Calculated properties

compound, space group, system, lab value, theory, remark, result
tetragonal Rh2ZnIn2, "P4/mbm, no. 127", -, -, r2SCAN meta-GGA, -, lattice constant a 6.532 Å; lattice constant c 4.032 Å; density 9.670 g/cm³; mean distance to the nearest neighbour 2.570 Å; shortest distance between two atoms 2.494 Å
L12 TaRh3, Pm-3m, "Cr substituting for Rh, 1 in 24", -, r2SCAN meta-GGA, -, lattice constant a 3.866 Å; mean distance from the doped site to its 12 nearest neighbours 2.734 Å; change in volume per atom 0.170 %
orthorhombic AgCNS, "Pnnm, no. 58", -, "a = 7.043, b = 11.219, c = 4.083 Å (diffraction, on the paper's own axes)", HSE06 hybrid DFT, -, lattice constant a 7.197 Å; lattice constant b 11.47 Å; lattice constant c 4.271 Å
orthorhombic LaPtGe2, "Cmcm, no. 63", -, "a = 4.377, b = 17.186, c = 4.394 Å (X-ray diffraction, on the paper's own axes)", r2SCAN meta-GGA, -, lattice constant a 4.429 Å; lattice constant b 17.26 Å; lattice constant c 4.436 Å; density 9.389 g/cm³; mean distance to the nearest neighbour 2.692 Å; mean distance from Ge to its 3 nearest neighbours 2.525 Å
O3-LiCrO2, -, "fluorine replacing oxygen, 1 in 14", -, r2SCAN meta-GGA, not the ground state, lattice constant a 2.941 Å; lattice constant c 14.32 Å; mean distance from the doped site to its 6 nearest neighbours 2.154 Å; change in volume per atom 1.746 %
triclinic Nb2O5, "P-1, no. 2", "tin replacing niobium, 1 in 8", -, HSE06 hybrid DFT, -, lattice constant a 3.829 Å; lattice constant b 4.005 Å; lattice constant c 6.699 Å; mean distance from the doped site to its 6 nearest neighbours 2.037 Å; change in volume per atom 1.182 %
orthorhombic ordered MoS0.5Te1.5, "Pmn21, no. 31", -, -, r²SCAN+rVV10, -, lattice constant a 3.444 Å; lattice constant b 5.954 Å; lattice constant c 13.97 Å; density 7.037 g/cm³; mean distance to the nearest neighbour 2.563 Å; mean distance from Te to its 3 nearest neighbours 2.718 Å
rhombohedral La6Ir2PtNi, "R3, no. 146", "gold replacing platinum, 1 in 4", -, r2SCAN meta-GGA, -, lattice constant a 7.213 Å; lattice constant c 19.91 Å; mean distance from the doped site to its 7 nearest neighbours 3.068 Å; change in volume per atom 0.246 %
monoclinic Ga2Se5, "C2/m, no. 12", -, -, r²SCAN+D3(BJ), -, lattice constant a 12.47 Å; lattice constant b 3.781 Å; lattice constant c 9.121 Å; density 5.087 g/cm³; mean distance to the nearest neighbour 2.420 Å; β of the conventional cell 125.8 °
TiIrCoAl, F-43m, "Cu substituting for Ir, 1 in 8", -, r2SCAN meta-GGA, -, lattice constant a 5.992 Å; mean distance from the doped site to its 8 nearest neighbours 2.595 Å; change in volume per atom 0.045 %
orthorhombic TaNbGe, "Pnma, no. 62", "silicon replacing germanium, 1 in 8", -, r2SCAN meta-GGA, -, lattice constant a 6.795 Å; lattice constant b 3.538 Å; lattice constant c 8.459 Å; mean distance from the doped site to its 9 nearest neighbours 2.682 Å; change in volume per atom -0.448 %
rock-salt GaTe, Fm-3m, "Ni substituting for Ga, 1 in 16", -, r2SCAN meta-GGA, -, lattice constant a 5.821 Å; mean distance from the doped site to its 6 nearest neighbours 2.747 Å; change in volume per atom -2.232 %
Ti4C3O, Cmmm, "B substituting for C (site 2 of 2), 1 in 12", -, r2SCAN meta-GGA, -, lattice constant a 6.138 Å; lattice constant b 8.630 Å; lattice constant c 3.047 Å; mean distance from the doped site to its 6 nearest neighbours 2.188 Å; change in volume per atom 0.688 %
tetragonal CrPd12Sn3, "P4/mmm, no. 123", -, -, r2SCAN meta-GGA, -, lattice constant a 3.991 Å; lattice constant c 15.78 Å
orthorhombic TaVO5, "Pnma, no. 62", -, "a = 11.86, b = 5.516, c = 6.928 Å (diffraction, on the paper's own axes)", r2SCAN meta-GGA, -, lattice constant a 11.91 Å; lattice constant b 5.559 Å; lattice constant c 6.985 Å
monoclinic CaY2HfP4, "P2/m, no. 10", "scandium replacing hafnium, 1 in 4", -, r2SCAN meta-GGA, -, lattice constant a 6.812 Å; lattice constant b 3.950 Å; lattice constant c 6.889 Å; mean distance from the doped site to its 6 nearest neighbours 2.757 Å; change in volume per atom 0.652 %
Mg2Pd5Au5, C2/m, -, -, r2SCAN meta-GGA, -, lattice constant a 12.01 Å; lattice constant b 4.036 Å; lattice constant c 8.895 Å
tetragonal Ta2Se, "P4/nmm, no. 129", "magnesium replacing tantalum (13-fold site), 1 in 16", -, r²SCAN+D3(BJ), -, lattice constant a 3.369 Å; lattice constant c 9.965 Å; mean distance from the doped site to its 13 nearest neighbours 3.001 Å; change in volume per atom 0.903 %
orthorhombic Sr2Fe3O3Se2, "Pbam, no. 55", "arsenic replacing selenium, 1 in 8", -, r2SCAN meta-GGA, -, lattice constant a 7.541 Å; lattice constant b 10.30 Å; lattice constant c 4.070 Å; mean distance from the doped site to its 4 nearest neighbours 2.619 Å; change in volume per atom 0.076 %
3R β-CuCNS, "R3m, no. 160", "tin replacing copper, 1 in 8", -, r2SCAN meta-GGA, -, lattice constant a 3.852 Å; lattice constant c 16.76 Å; mean distance from the doped site to its nearest neighbour 2.158 Å; change in volume per atom 5.833 %
Ge4SSe2Te, P4mm, -, -, DFT (PBEsol), -, lattice constant a 3.976 Å; lattice constant c 11.33 Å; density 5.638 g/cm³; mean distance to the nearest neighbour 2.609 Å; mean distance from Ge to its 5 nearest neighbours 2.780 Å
In2GaP3, Pmn21, "Zn substituting for Ga, 1 in 4", -, r2SCAN meta-GGA, -, lattice constant a 4.053 Å; lattice constant b 12.17 Å; lattice constant c 5.777 Å; mean distance from the doped site to its 4 nearest neighbours 2.392 Å; change in volume per atom -0.315 %
NbW3Mo2C3, P3m1, "V substituting for Nb, 1 in 4", -, r2SCAN meta-GGA, -, lattice constant a 3.059 Å; lattice constant c 14.00 Å; mean distance from the doped site to its 3 nearest neighbours 2.053 Å; change in volume per atom -0.972 %
hexagonal LiNbO2, "P63/mmc, no. 194", "gallium replacing niobium, 1 in 8", -, r2SCAN meta-GGA, -, lattice constant a 2.902 Å; lattice constant c 10.39 Å; mean distance from the doped site to its 6 nearest neighbours 2.085 Å; change in volume per atom -0.503 %